compound	symmetry	case	functional	remark	result	measured
chromium niobate	I4̄m2, No. 119	(1 0 0) slab, film thickness 7.7 Å	AM05	doubtful: it includes the strain energy of another functional's geometry	surface energy 0.75 J/m²	-
ordered Sn₀.₅Ge₀.₅Se₂	P2/m, No. 10	-	PBE+D3(BJ)	-	volume 23.8 Å³ per atom	-
WMoN2	P3m1	neutral Mo-on-W antisite, 36-atom cell	LDA	-	mean outward shift of the defect site's first shell of neighbours 0.011 Å; largest shift of a host atom 0.020 Å	-
Ge4SSe2Te	Pm	neutral S-on-Se antisite (site 1 of 2), 32-atom cell, from the pure elements	PET-OMAD-S (machine-learned potential)	doubtful: it includes the strain energy of another functional's geometry	formation energy -0.05 eV	-
chalcopyrite BeSiAs₂	-	(1 1 0) slab, film thickness 15.1 Å	r²SCAN	-	mean distance to the nearest neighbour 2.267 Å; distance between the film's outermost nuclei 13.72 Å; shortest distance between two atoms 2.199 Å	-
Ga₆P₅N	P31m, No. 157	-	revPBE+D3(BJ)	doubtful: it includes the strain energy of another functional's geometry	energy of mixing from GaN and GaP in the P63mc structure 56.41 meV/atom	-
GaAlO₃	R3c, No. 161	(112̄0) slab, film thickness 9.8 Å	HSE06@PBE	-	calculated smallest direct gap 3.970 eV	GaAlO3 (alloy, R-3c): band gap = 6.45 eV (film, XPS energy-loss onset)
Ga₃AlN₂P₂	Cm, No. 8	-	r²SCAN	-	formation energy -0.49 eV per atom	-
GdFe3	R-3m	-	PET-OMat-S (machine-learned potential)	-	volume 15.3 Å³ per atom	volume = 15.70 Å³/atom (diffraction)
YAuSn	P6₃mc, No. 186	neutral tin monovacancy (V_Sn), supercell of 36 atoms	r²SCAN	-	density of states within about 0.4 eV of the Fermi level 0.281 states/eV per atom	-
Bi2Te3	R-3m	neutral Bi interstitial, under -2.25% of biaxial strain in the (0001) plane, 35-atom cell, Bi-rich	LAK	doubtful: it includes the strain energy of another functional's geometry	formation energy 4.98 eV	-
ordered K₀.₅Na₀.₅	Pm3̄m, No. 221	-	r²SCAN	doubtful	energy of mixing from K and Na in the Im-3m structure 19.75 meV/atom	-
Na₆AsPSe₈	P4̄, No. 81	-	revTPSS	-	hole mass (harmonic mean over directions) 0.763 m_e	-
ordered SnS₁.₅Se₀.₅	Pmn2₁, No. 31	nanosheet, 1L nanosheet	r²SCAN+D3(BJ)	-	calculated band gap 1.37 eV	-
RbLiO	P6₃/mmc, No. 194	nickel dopant on a lithium site (Ni_Li), 1/8 substitution	GGA-PBEsol	-	net spin moment of the cell 1.042 μB; largest spin moment on one atom 0.890 μB	-
silicon-I	-	(1 1 1) slab, 9.4 Å thick hydrogen-passivated film	HSE06@PBE	-	calculated smallest direct gap 2.558 eV	bulk Si (Fd-3m): smallest direct gap = 3.4 eV (298 K, at Γ)